Computed values

## PtS in P4₂/mmc
revPBE+D3 results
formation energy from the elements: -0.39 eV atom⁻¹
experiment: formation enthalpy -82.5 kJ/mol, or -0.428 eV/atom (298 K)

## EuPd2Si2 in I4/mmm
revPBE+D3 results
formation energy from the elements: -0.89 eV atom⁻¹

## A15 Mo₃Si
r2SCAN results
crystal cohesive energy: 5.72 eV atom⁻¹

## 3R-ZrCl₂
PBEsol results
formation energy from the elements: -1.82 eV atom⁻¹
experiment: ZrCl2 (phase not stated): formation enthalpy -502 kJ/mol (298.15 K)

## Ru₃Ba₄O₁₀ in Cmce
vdW-DF2 results
remark: in its own antiferromagnetic order
total magnetic moment per atom: 0.00 Bohr magnetons per atom

## hcp Cd
r2SCAN+D4 results
a: 2.949 Å
lattice parameter c: 5.753 Å
experiment: a = 2.979, c = 5.619 Å (hexagonal)

## TaFe2 in P63/mmc
HSEsol results
total magnetic moment per atom: 1.61 Bohr magnetons per atom

## alpha-MoSi₂
HSE06 results
a: 3.188 Å
lattice parameter c: 7.803 Å
experiment: a = 3.2, c = 7.861 Å (tetragonal CaC2 type)

## CuSe₃Br in Pmna
vdW-DF-cx, Reuss's bound, as under hydrostatic pressure results
B0: 18 GPa

## CdTm₂S₄ thiospinel
rev-vdW-DF2 results
mean atomic volume: 24.4 Å³ per atom

## kesterite SnZnCu₂S₄
HSE06, corrected for spin-orbit coupling results
formation energy from the elements: -0.59 eV atom⁻¹
experiment: formation enthalpy -467.6 kJ/mol

## perite (BiPbO₂Cl)
MS2 results
formation energy from the elements: -1.28 eV atom⁻¹

## rock-salt ZrC in Fm-3m
LAK results
mean atomic volume: 13.4 Å³ per atom
experiment: volume 12.98 Å³/atom (298 K, diffraction)

## orthorhombic As₂O₅
MS2 results
a: 4.610 Å
unit-cell parameter b: 8.524 Å
lattice parameter c: 8.606 Å
experiment: a = 4.626, b = 8.45, c = 8.646 Å (diffraction, on the paper's own axes)

## alpha-TeO₂
HSE06 results
formation energy from the elements: -0.97 eV atom⁻¹
experiment: formation enthalpy -322.6 kJ/mol, or -1.115 eV/atom (298 K)

## AuEuSb in P6₃/mmc
r2SCAN results
a: 4.698 Å
lattice parameter c: 8.450 Å
experiment: a = 4.671 Å (X-ray diffraction)

## YbKSiS₄ in P2₁, structure from r2SCAN relaxation
LC-ωPBE results
calculated energy gap: 6.11 eV
experiment: YbKSiS4 (monoclinic): band gap 2.34 eV (single crystal)

## chalcopyrite GaAgS₂ in I-42d
PBEsol results
longitudinal elastic wave velocity: 4.61 km/s
transverse sound velocity vt: 2.14 km/s
TD: 258 K
experiment: Debye temperature 255 K (T → 0 K)

## Ga₂EuSe₄ in Fddd
r2SCANh results
total magnetic moment per atom: 0.00 Bohr magnetons per atom

## post-perovskite PtCaO₃
r2SCAN+D3 results
C33: 344 GPa
C44: 75.0 GPa
C66: 98.8 GPa

## GdB₆ in Pm-3m
r2SCAN+D3 results
formation energy from the elements: -0.50 eV atom⁻¹

## ThO2 in Fm-3m
LDA results
G (polycrystalline average): 101 GPa
effective isotropic Young modulus Y: 262 GPa
orientation-averaged Poisson's ratio: 0.296
C11: 386 GPa
C12: 129 GPa
C13: 129 GPa
experiment: shear modulus 98.07 GPa (ceramic, 303 K, porosity 1.7%, density 9530 kg/m3), Young's modulus 235 GPa (ceramic), Poisson's ratio 0.28 (303 K, density 9700 kg/m3), C11 367 GPa (fluorite, single crystal, 300 K, ultrasonic pulse-echo), C12 106 GPa (fluorite, single crystal, 300 K, ultrasonic pulse-echo)

## CeIr2 in Fd-3m
r2SCAN results
mean atomic volume: 18.2 Å³ per atom

## spessartine (Al₂Mn₃Si₃O₁₂)
BLYP results
spin magnetic moment of Mn: 4.26 μ_B

## rutile ZnF₂
HSE06 results
highest Γ-point phonon frequency including LO-TO splitting: 511 cm⁻¹

## bcc V
optB88-vdW results
longitudinal elastic wave velocity: 5.78 km/s
transverse sound velocity vt: 1.77 km/s
TD: 227 K
experiment: longitudinal speed of sound 6.02 km/s (isotropic average of ultrasonic elastic constants of Katahara et al.), transverse speed of sound 2.78 km/s (polycrystal, 295 K, ultrasonic interferometry), Debye temperature 383 K (A2)

## NaCl-type SrTe
r2SCAN results
a: 6.706 Å
experiment: a = 6.65 Å (rock salt)

## orthorhombic ZrSrO₃ in Pnma
HSE06 results
formation energy from the elements: -3.42 eV atom⁻¹
experiment: formation enthalpy -1767.3 kJ/mol, or -3.6634 eV/atom (298 K)

## SnFeRh₂ in I4/mmm
OFR2 results
mean atomic volume: 14.7 Å³ per atom

## eulytite (Bi₄Si₃O₁₂)
MS2 results
C33: 141 GPa
C44: 52.0 GPa
C66: 52.0 GPa

## calcite-type ZnCO₃
B3LYP results
G (polycrystalline average): 50.4 GPa
effective isotropic Young modulus Y: 133 GPa
orientation-averaged Poisson's ratio: 0.316
C11: 236 GPa
C12: 111 GPa
C13: 70.4 GPa

## α-Cr
vdW-DF3-opt2 results
B0: 222 GPa
experiment: bulk modulus 160 GPa (298 K)